We ran HSE06 on CaMg5Ge2O2 [Imm2] and found that its calculated band gap is 0.00 eV. When Te2P2Se [C2/m] is calculated with PBEsol, the calculated band gap is 0.25 eV. We ran evGW0@r²SCAN on NaLiAg2HfS4 [P-42m] (biaxially strained by -1% in the (001) plane) and found that its calculated band gap is 3.10 eV. We ran HISS on V2MoS5Te [P3m1] and found that its calculated band gap is 0.00 eV. We ran LDA on Mg3NSb [Pm-3m] (biaxially strained by -1.6% in the (001) plane) and found that its calculated band gap is 0.74 eV. As measured, Mg3NSb (Pm-3m) has a smallest direct gap of 1.3 eV (film, 295 K, optical absorption onset). We ran evGW@r²SCAN on AlBN2 [Pc] and found that its calculated band gap is 4.54 eV. When CsNaCdO2 [C2/m] is calculated with CAM-B3LYP, the calculated band gap is 5.64 eV. We ran sX-LDA on WIr [P4/mmm] and found that its calculated band gap is 0.00 eV. We ran HSE06 on 3C-SiC (biaxially strained by +1% in the (110) plane) and found that its calculated band gap is 2.15 eV. When unstrained SiC (β (cubic, diamond-type), F-43m) is measured, the band gap is 2.2 eV. When CsInS2 [C2/c] is calculated with evGW@r²SCAN, the calculated band gap is 4.73 eV. We ran HSE06 on InAl4As4Sb [I-4m2] and found that its calculated band gap is 1.66 eV. When LaBrI2 [Cmcm] (-1.5% biaxial strain in the (010) plane) is calculated with LDA, the calculated band gap is 2.13 eV. When V7Ge [Pm-3] is calculated with rVV10, the calculated band gap is 0.00 eV. We ran CAM-B3LYP+SOC on BeAgAuGeS4 [I-4] and found that its calculated band gap is 4.18 eV. When K2HfCl2I4 [C2/m] is calculated with PBEsol, the calculated band gap is 2.04 eV. When La2Ru3Pt [R-3m] is calculated with WC, the calculated band gap is 0.00 eV. We ran HSE06 on InGa2AlP4 [R3m] and found that its calculated band gap is 1.90 eV. When Mg2HgZn2Te5 [R3m] (under 1 GPa) is calculated with r2SCAN, the calculated band gap is 1.11 eV. When chalcostibite CuSbS2 [Pnma] (biaxially strained by +1.2% in the (100) plane) is calculated with HSE06, the calculated band gap is 1.46 eV. Measurements on CuSbS2 (Pnma) find an optical gap of 1.4 eV (taken as an indirect edge, at an unstated temperature, by diffuse reflectance, on a powder). When Zr4Fe4AlGa [C2/m] is calculated with WC, the calculated band gap is 0.00 eV. We ran r2SCAN on La2PtCu3 [Pmm2] and found that its calculated band gap is 0.00 eV. When calcite LuBO3 [R-3c] is calculated with TM, the calculated band gap is 4.94 eV. When Sr2OBr2 [Ibam] is calculated with DSH, the calculated band gap is 6.47 eV. We ran HSE06 on AlPt [Pmma] (cell parameters taken from CoPt) and found that its calculated band gap is 0.00 eV. As measured, unstrained AlPt (cubic chiral B20 (FeSi type), P213) has a band gap of 0 eV (metallic, no gap).